First-principles data

Formula & Space group & Case & Method & Remark & Bulk modulus [GPa] & experiment \\
\hline
Nb5Pt & C2/m & - & r2SCAN meta-GGA & - & 200 & - \\
Co$_{2}$WSi$_{2}$ & I4/mmm & - & PET-OMat-S (machine-learned potential) & - & 219 & - \\
NbRu$_{2}$Al & Fm$\bar{3}$m & - & DFT (PBEsol) & - & 249 & - \\
CdSe & R$\bar{3}$m & with the lattice vectors of CdTe & rev-vdW-DF2 & - & 6 & unstrained CdSe (wurtzite, P63mc): bulk modulus 53 GPa \\
Y$_{2}$ZrIr$_{3}$ & P4/mmm & - & PET-MAD-S 1.6 (machine-learned potential) & - & 142 & - \\
MgTlO$_{6}$I & P312 & - & SevenNet-0 (machine-learned potential) & - & 97 & - \\
kotulskite (PdTe) & P6$_{3}$/mmc & - & r2SCAN meta-GGA & - & 105 & - \\
AgAuPbO$_{2}$ & C2/c & - & r2SCAN meta-GGA & - & 52 & - \\
Cd2GeSe4 & Ama2 & - & MACE-MPA-0 (machine-learned potential) & - & 23 & - \\
RaO & F$\bar{4}$3m & - & HSE06 hybrid DFT & - & 48 & - \\
Ca$_{2}$Ag$_{2}$Bi$_{2}$Se$_{3}$S$_{3}$ & Pm & - & MACE-MPA-0 (machine-learned potential) & - & 40 & - \\
Sr2PtCd & R3m & - & PET-MAD-S 1.6 (machine-learned potential) & - & 35 & - \\
In$_{6}$N$_{2}$P$_{3}$As & Cm & - & PET-OMat-S (machine-learned potential) & - & 68 & - \\
monoclinic Ca2HfBiO6 & P21/c & - & SevenNet-l3i5 (machine-learned potential) & - & 134 & - \\
La$_{4}$ZnAg$_{2}$Ga & R$\bar{3}$m & - & SevenNet-l3i5 (machine-learned potential) & - & 47 & - \\
TaCu2 & Fd-3m & - & r2SCAN meta-GGA & - & 191 & - \\
La$_{4}$Ni$_{6}$Pt$_{2}$SiGe$_{7}$ & I$\bar{4}$2m & - & DFT (PBEsol) & - & 131 & - \\
Mg8Ag6AlSn & I4/mmm & - & PET-OMAD-S (machine-learned potential) & doubtful: it relaxed to a cell whose proportions differ from the given one's by over 8% & 61 & - \\
Mo$_{5}$Ga$_{2}$C$_{3}$ & R$\bar{3}$m & - & PET-OMat-S (machine-learned potential) & - & 192 & - \\
Y2TaNbO8 & P2 & - & MACE-MPA-0+D3(BJ) (machine-learned potential) & - & 149 & - \\
Cs$_{2}$Mg$_{2}$Zn$_{6}$As$_{3}$P$_{3}$ & Fmm2 & ordering with Fmm2 symmetry, 57% of pairs unlike & PET-OMat-S (machine-learned potential) & - & 31 & - \\
Hf$_{4}$Mn & I4/m & - & r2SCAN meta-GGA & - & 119 & - \\
Mo$_{4}$Al$_{2}$CN & P$\bar{3}$1m & - & PET-OMat-S (machine-learned potential) & - & 209 & - \\
MnFe$_{14}$Al & Cmmm & - & MACE-MPA-0 (machine-learned potential) & - & 171 & - \\